DFT results

A neutral Sc-site vacancy in Mg2ScVO6 (#146) (40 atoms per supercell) was studied in HSE, where its calculated widest gap near the Fermi level equals 2.319 eV, its calculated gap between filled and empty levels equals 2.319 eV, its net spin moment of the cell equals 3 μB and its largest spin moment on one atom equals 0.633 μB. Within HSE, a neutral Te vacancy (site 2 of 2) in Cd2Zn5S5Te2 (R3m) (42-atom cell) is found to have a calculated widest gap near the Fermi level of 1.016 eV and a calculated gap between filled and empty levels of 1.016 eV. In3Ga2AlN6 (P2) was studied in HSE, where its calculated widest gap near the Fermi level equals 1.856 eV and its calculated gap between filled and empty levels equals 1.856 eV. thortveitite-type scandium pyrogermanate was studied in rev-vdW-DF2, where its calculated widest gap near the Fermi level equals 4.382 eV and its calculated gap between filled and empty levels equals 4.382 eV. Within GGA-PBEsol, Ba substituting for Sr in Na2SrO2 (P-3m1) (1 in 6) is found to have a calculated widest gap near the Fermi level of 2.682 eV and a calculated gap between filled and empty levels of 2.682 eV. Within GW (G₀W₀@r2SCAN), Te incorporated on the Se sublattice (site 4 of 5) in WMo3S3Se5 (#6) (1 of 10 replaced) is found to have a calculated widest gap near the Fermi level of 1.242 eV and a calculated gap between filled and empty levels of 1.242 eV. Te incorporated on the Al sublattice in Rh2O3(II)-type aluminum oxide (1 of 16 replaced) was studied in r2SCAN+D3(BJ), where its calculated widest gap near the Fermi level equals 2.324 eV and its calculated gap between filled and empty levels equals 1.206 eV. Experiment gives undoped Al2O3 (phase not stated) a band gap of 8.85 eV (perpendicular orientation). Within HSE, Au incorporated on the Tl sublattice (site 1 of 2) in KTl (#194) (1 of 16 replaced) (remark: doubtful) is found to have a calculated widest gap near the Fermi level of 0.211 eV, a calculated gap between filled and empty levels of 0.211 eV and a net spin moment of the cell of 2 μB. Within HSE, Zn4S3Te (#160) is found to have a calculated widest gap near the Fermi level of 1.123 eV and a calculated gap between filled and empty levels of 1.123 eV. Cu2ZnSiSe2Te2 (Fmm2) was studied in sX-LDA, where its calculated widest gap near the Fermi level equals 0.772 eV and its calculated gap between filled and empty levels equals 0.772 eV. Within LC-ωPBE, Zn incorporated on the Cd sublattice (site 2 of 2) in Cd3Hg2S4Se (#22) (1 of 9 replaced) is found to have a calculated widest gap near the Fermi level of 5.711 eV and a calculated gap between filled and empty levels of 5.711 eV. Cd7Se6Te (#160) was studied in HSE, where its calculated widest gap near the Fermi level equals 0.823 eV and its calculated gap between filled and empty levels equals 0.823 eV. Within GW (G₀W₀@HSE06), Sb incorporated on the Ti sublattice in MgZrTiO5 (#36) (1 of 6 replaced) is found to have a calculated widest gap near the Fermi level of 3.161 eV and a calculated gap between filled and empty levels of 2.007 eV. Within HSE, Se substituting for Ge in MgGeP2 (I-42d) (25% Se) is found to have a calculated widest gap near the Fermi level of 0.494 eV and a calculated gap between filled and empty levels of 0.494 eV. In experiments on undoped MgGeP2 (sphalerite, F-43m), the band gap is 2.0 eV. Within PBEsol+D3, P substituting for O in Li2O (Pnma) (12.5% P) is found to have a calculated widest gap near the Fermi level of 1.900 eV and a calculated gap between filled and empty levels of 0.000 eV. Measurements on undoped Li2O (Fm-3m) find a band gap of 8.0 eV. Within optB88-vdW, a neutral N vacancy (site 5 of 6) in Ga2B5N6As (Cm) (42-atom cell) (remark: doubtful) is found to have a calculated widest gap near the Fermi level of 0.217 eV.